{"compound": "PbGe3C2", "space_group": "P3m1", "method": "DFT-r2SCAN", "formation energy [eV/atom]": 0.78}
{"compound": "BiNbCa2O6", "space_group": "R3", "method": "MS2", "electron effective mass [m_e]": 1.53}
{"compound": "GaHg2CuS4", "space_group": "Ama2", "method": "BEEF-vdW", "remark": "doubtful: it includes the strain energy of another functional's geometry", "formation energy [eV/atom]": -0.32}
{"compound": "ordered Mg0.5Zn1.5La", "space_group": "P4/mmm", "method": "DFT-PBEsol", "formation energy [eV/atom]": -0.20}
{"compound": "Ni2PtMn", "space_group": "Pmmm", "method": "DFT-PBEsol", "density [g/cm³]": 12.61, "mean distance to the nearest neighbour [Å]": 2.510, "lattice constant a [Å]": 2.660, "lattice constant b [Å]": 3.479, "lattice constant c [Å]": 5.228, "mean distance from the Ni site to its 12 nearest neighbours [Å]": 2.580}
{"compound": "Ir2CoPdSi2", "space_group": "P3m1", "system": "-2% biaxial strain in the (0001) plane", "method": "r2SCAN+rVV10", "volume [Å³/atom]": 12.9}
{"compound": "SnCdCu2S4", "space_group": "P1", "method": "DFT-r2SCAN", "formation energy [eV/atom]": -0.45}
{"compound": "InGaAs2", "space_group": "P3m1", "method": "DFT-HSE06", "volume [Å³/atom]": 25.7}
{"compound": "Pt3RuZr2Si4", "space_group": "P-4m2", "system": "at 10 GPa", "method": "DFT-r2SCAN", "density of states within about 0.2 eV of the Fermi level [states/eV per atom]": 0.321}
{"compound": "Cs2Cd2SbBi", "space_group": "P4mm", "method": "DFT (LDA)", "density of states within about 0.2 eV of the Fermi level [states/eV per atom]": 0.111}
{"compound": "Al3As2Se", "space_group": "P-3m1", "method": "RPA@r2SCAN", "formation energy [eV/atom]": -0.48}
{"compound": "ZrTeSe2", "space_group": "Pm", "method": "rev-vdW-DF2", "density of states within about 0.2 eV of the Fermi level [states/eV per atom]": 0.221}
{"compound": "TmMn2Ge2", "space_group": "I4/mmm", "system": "+1.5% biaxial strain in the (110) plane", "method": "DFT-HSE06", "theoretical band gap [eV]": 0.00}
{"compound": "HfAu2Cs2Se4", "space_group": "C222", "method": "DFT-r2SCAN", "formation energy [eV/atom]": -1.09}
{"compound": "LiSrSeF", "space_group": "P4/nmm", "method": "DFT (LDA)", "volume [Å³/atom]": 17.9}
{"compound": "C4S6", "space_group": "P21/c", "system": "at 3 GPa", "method": "DFT (LDA)", "hole mass (harmonic mean over directions) [m_e]": 1.345}
{"compound": "Fe2Ni5Mn", "space_group": "I4/mmm", "system": "under biaxial strain of -1% in the (001) plane", "method": "DFT-PBEsol", "density of states within about 0.2 eV of the Fermi level [states/eV per atom]": 0.874, "spin polarisation near the Fermi level [%]": -11.31, "largest spin moment on one atom [μB]": 3.128, "energy relative to the unstrained cell [meV/atom]": 1.799, "mean in-plane stress, positive in tension [GPa]": -2.669}
{"compound": "Zn3IrHf4", "space_group": "Pmmm", "method": "DFT-HSE06", "theoretical band gap [eV]": 0.00}
{"compound": "AuLaZn2Te4", "space_group": "P2/m", "method": "DFT-r2SCAN", "β of the conventional cell [°]": 106.3}
{"compound": "MoZr2Hg", "space_group": "P4/mmm", "method": "DFT-PBEsol", "formation energy [eV/atom]": -0.22}
{"compound": "MnN2Se2", "space_group": "P-3m1", "system": "under biaxial strain of +1.5% in the (0001) plane", "method": "DFT-HSE06", "largest spin moment on one atom [μB]": 3.712}
{"compound": "D03 Fe3Ge", "system": "FM", "method": "AM05", "formation energy [eV/atom]": -0.18}
{"compound": "Sr2PbO4", "space_group": "Cmce", "method": "TM", "theoretical band gap [eV]": 1.55, "experimental value": "Sr2PbO4 (orthorhombic Pbam): band gap 1.75 eV (powder, 300 K, UV-Vis diffuse reflectance)"}
{"compound": "YbLiO2", "space_group": "R-3m", "method": "BEEF-vdW", "bulk modulus [GPa]": 92}
{"compound": "GaAlS2Se", "space_group": "Cm", "method": "DFT-r2SCAN", "density [g/cm³]": 3.484, "mean distance to the nearest neighbour [Å]": 2.304, "lattice constant a [Å]": 12.64, "lattice constant b [Å]": 3.698, "lattice constant c [Å]": 5.403, "β of the conventional cell [°]": 115.2}
{"compound": "VHfSe4", "space_group": "P2_1/m", "system": "spin-unpolarized", "method": "r2SCAN+D3(BJ)", "density of states within about 0.4 eV of the Fermi level [states/eV per atom]": 0.532}
{"compound": "TiSi3O8", "space_group": "P2/m", "system": "under biaxial strain of +1.5% in the (001) plane", "method": "revTPSS", "volume [Å³/atom]": 8.7}
{"compound": "ordered Ta0.5Nb0.5PtSe3Te", "space_group": "P3m1", "method": "MS-PBEl", "remark": "doubtful: it includes the strain energy of another functional's geometry", "formation energy [eV/atom]": -0.44}
{"compound": "Pb3GeSe4", "space_group": "I4/mmm", "method": "MACE-MPA-0 (machine-learned potential)", "remark": "without LO-TO splitting", "highest zone-center phonon [cm-1]": 145}
{"compound": "Pt2VS6", "space_group": "R-3", "system": "spin-unpolarized", "method": "mBEEF", "remark": "doubtful: it includes the strain energy of another functional's geometry", "energy relative to the ferromagnetic start [meV per V atom]": 434.5}
{"compound": "Ni3Pt5Fe2", "space_group": "C2/m", "method": "DFT-PBEsol", "volume [Å³/atom]": 13.1}
{"compound": "TaTiO4", "space_group": "P2/c", "method": "DFT-PBEsol", "magnetic moment [μB/atom]": 0.16}